Calculated properties

Task: estimate the DFT-r2SCAN result for MgMoCo in Pnma.
Answer: E_f 0.22 eV atom⁻¹

Q: What does r²SCAN+rVV10 give for Pd2Ir2S5 in P-1?
A: The density is 8.06 g cm⁻³, the energy relative to the most stable decomposition products is 107 meV atom⁻¹, the cohesive energy is 4.77 eV atom⁻¹ and the DOS at the Fermi level is 0.06 per eV per atom.

Q: What does r²SCAN+rVV10 give for SeI2O6 in C2/c?
A: The E_f is -0.36 eV atom⁻¹.

Task: estimate the r²SCAN+rVV10 result for Sn2MoTe5 in P-1.
Answer: density 6.65 g cm⁻³, energy relative to the most stable decomposition products 25 meV atom⁻¹, cohesive energy 3.42 eV atom⁻¹ and DOS at the Fermi level 0.39 per eV per atom

Q: What does DFT-r2SCAN give for BaLa2Ga2As4 in P-1?
A: The V/N is 27.9 Å³/atom.

Q: What does DFT-r2SCAN give for Au2RuMoO6 in Pm (remark: the magnetic order is undecided)?
A: The largest local moment is 0.35 μ_B, the Js is 0.05 T, the abs(P(EF)) is 44 % and the E(lowest non-FM order) − E(FM) is 0.0 meV per magnetic atom.

Q: What does DFT-r2SCAN give for Cu2Hf2O5 in P-1?
A: The density is 7.17 g cm⁻³, the energy relative to the most stable decomposition products is 168 meV atom⁻¹ and the cohesive energy is 6.40 eV atom⁻¹.

Q: What does DFT-r2SCAN give for ScB2C2 in Pbam?
A: The compression modulus is 200 GPa.

Task: estimate the r²SCAN+U result for Ba6Ni3Sc2IrO18 in R-3m.
Answer: calculated Eg 0.77 eV

Q: What does DFT-r2SCAN give for Mn4FeCo7Zn8 in P1?
A: The V/N is 12.7 Å³/atom.

Q: What does DFT-r2SCAN give for V3ZnN in R-3m?
A: The E_f is -0.60 eV atom⁻¹.

Task: estimate the DFT-PBEsol result for Lu2FeCoC2 in Pmmm.
Answer: largest local moment 1.45 μ_B, Js 0.00 T, abs(P(EF)) 0.00 % and E(lowest non-FM order) − E(FM) -13 meV per magnetic atom

Q: What does DFT-r2SCAN give for a MoSi(110) slab in Pm-3m?
A: The work function Φ is 4.66 eV.

Q: What does DFT-r2SCAN give for Au2Al3Si5 in P21/m?
A: The density is 5.34 g cm⁻³, the energy relative to the most stable decomposition products is 62 meV atom⁻¹, the cohesive energy is 4.26 eV atom⁻¹ and the DOS at the Fermi level is 0.14 per eV per atom.

Task: estimate the DFT-r2SCAN result for Nb3As in P42/n.
Answer: V/N 17.4 Å³/atom
When it is measured, the volume is 17.22 Å³/atom (diffraction).

Q: What does DFT-r2SCAN give for Sm3Ir3O11 in Pn-3?
A: The V/N is 12.0 Å³/atom.

Q: What does DFT-HSE06 give for diphosphorus triselenide (P2Se3) in P21/c?
A: The calculated lowest direct bandgap is 2.63 eV.

Task: estimate the DFT-r2SCAN result for LiScSn in F-43m.
Answer: E(ZrBeSi-type) − E(this structure) -236 meV atom⁻¹

Q: What does DFT-r2SCAN give for LiV3Rh4Sb4 in P-43m?
A: The calculated Eg is 0.17 eV.

Q: What does r²SCAN+rVV10 give for Ti2OSe2 in P-1?
A: The density is 5.09 g cm⁻³, the energy relative to the most stable decomposition products is 87 meV atom⁻¹, the cohesive energy is 5.53 eV atom⁻¹ and the DOS at the Fermi level is 0.27 per eV per atom.

Q: What does DFT-r2SCAN give for bismuth niobate (BiNbO4) in P32?
A: The total magnetic moment per atom is 0.00 μ_B/atom.

Q: What does DFT-r2SCAN give for BaZrO2 in P4/mmm?
A: The total magnetic moment per atom is 0.00 μ_B/atom.

Task: estimate the r²SCAN+rVV10 result for Mg3O2(TeO3) in Cmc21.
Answer: calculated Eg 2.77 eV

Q: What does DFT-r2SCAN give for TcMn2Os in Pmm2 (spin-unpolarized)?
A: The density is 13.40 g cm⁻³, the cohesive energy is 4.96 eV atom⁻¹ and the DOS at the Fermi level is 1.03 per eV per atom.

Q: What does DFT-r2SCAN give for LiCa2Mn2P3 in Cmcm?
A: The E_f is -1.00 eV atom⁻¹.

Q: What does DFT-r2SCAN give for NaNi4O8 in C2/m?
A: The calculated Eg is 0.00 eV.

Q: What does DFT-r2SCAN give for Hf6FeTe2 in P-62m (remark: the magnetic order is undecided)?
A: The largest local moment is 1.19 μ_B, the Js is 0.04 T, the abs(P(EF)) is 8 % and the E(lowest non-FM order) − E(FM) is 7 meV per magnetic atom.

Q: What does r²SCAN+rVV10 give for Y2Rh2IrAuHg2 in Pmmm?
A: The shear modulus of elasticity is 51.2 GPa and the modulus of elasticity in tension is 137 GPa.

Task: estimate the r²SCAN+rVV10 result for Co2RhGa2 in I4/mmm.
Answer: V/N 12.4 Å³/atom

Task: estimate the r²SCAN+rVV10 result for a CdSnSb2(001) slab in P-4m2.
Answer: surface formation energy 0.44 J/m2

Q: What does diffusion Monte Carlo on cohesion (with LDA's fixed nodes) give for NaBaB11C in Imm2?
A: The DMC cohesive energy is 5.77 eV atom⁻¹.

Q: What does DFT-r2SCAN give for Mo6AgC in P4mm?
A: The calculated Eg is 0.00 eV.